formula, space group, case, theory, remark, result, measured
BiGaF6, R-3, -, r2SCAN, -, elastic Debye temperature 256.2 K, -
1T-hafnium diselenide, -, +5.4% shear deformation between [1-100] and [11-20], rev-vdW-DF2, -, energy relative to the unstrained cell 10.81 meV/atom; shear stress 2.560 GPa, -
hexagonal RbNaS, "P-6m2, no. 187", -, MACE-MPA-0 (machine-learned potential), -, elastic constant C44 6.43 GPa; Poisson's ratio (Hill average) 0.303; longitudinal speed of sound in a polycrystal 3.592 km/s; transverse speed of sound in a polycrystal 1.909 km/s; elastic Debye temperature 203.2 K, -
orthorhombic CuPtSn8, "C222, no. 21", -, N12, -, density of states within about 0.4 eV of the Fermi level 0.395 states/eV per atom; energy of mixing from PtSn4 and CuSn4 in the Ccce structure 4.464 meV/atom, -
monoclinic Al2P2SeS5, "Cm, no. 8", -, PBEsol+D3, doubtful: it includes the strain energy of another functional's geometry, energy of formation -0.59 eV per atom, -
rhombohedral Ca3Ta2O8, "R-3m, no. 166", -, MACE-MPA-0 (machine-learned potential), doubtful: the cell is unstable against strain in DFT, elastic constant C11 119.4 GPa; elastic constant C12 67.64 GPa; elastic constant C13 70.74 GPa; elastic constant C33 221.5 GPa; elastic constant C44 -57.23 GPa, -
3R-tungsten disulphide, -, -, PET-OMat-S+D3(BJ) (machine-learned potential), -, volume 17.6 Å³ per atom, volume 17.74 Å³/atom (diffraction)
rhombohedral CdZn4Se2Te3, "R3m, no. 160", -, HISS+SOC, -, calculated smallest direct gap 1.148 eV; hole mass (harmonic mean over directions) 0.284 m_e, -
hexagonal Ni6Ge2Si, "P-62m, no. 189", +1% isotropic strain within the (0001) plane, PET-OMat-S (machine-learned potential), -, "energy relative to the unstrained cell 0.246 meV/atom; mean in-plane stress, positive in tension 0.376 GPa", -
Al2O3, R3m, +1.5% biaxial strain in the (0001) plane, PBEsol, -, volume 9.4 Å³ per atom, unstrained Al2O3 (R-3c): volume 8.47 Å³/atom (diffraction)
tetragonal GeSi3, "P-4m2, no. 115", +2.4% axial strain in the [100] direction, LDA, -, "energy relative to the unstrained cell 5.398 meV/atom; uniaxial stress, positive in tension 3.527 GPa", -
trigonal NaLi2YP2, "P-3m1, no. 164", -, PET-OMat-S+D3(BJ) (machine-learned potential), -, elastic constant C44 58.05 GPa; Poisson's ratio (Hill average) 0.145; longitudinal speed of sound in a polycrystal 6.360 km/s; transverse speed of sound in a polycrystal 4.098 km/s; elastic Debye temperature 525.2 K, -
rhombohedral Cd3Hg2SeTe4, "R3m, no. 160", -, SevenNet-0 (machine-learned potential), -, elastic constant C44 8.42 GPa; Poisson's ratio (Hill average) 0.373; longitudinal speed of sound in a polycrystal 2.779 km/s; transverse speed of sound in a polycrystal 1.249 km/s; elastic Debye temperature 127.8 K, -
tetragonal AuAg2In, "I-4m2, no. 119", -, PET-OMat-S (machine-learned potential), without LO-TO splitting, top optical phonon 135 cm⁻¹, -
trigonal HfCrSi2C4, "P3m1, no. 156", -, HSE06, -, largest spin moment on one atom 2.146 μB, -
orthorhombic CaNiAu, "Imma, no. 74", -, r2SCAN, -, lattice constant a 5.230 Å; lattice constant b 5.613 Å; lattice constant c 7.331 Å; density 9.128 g/cm³; mean distance to the nearest neighbour 2.750 Å, -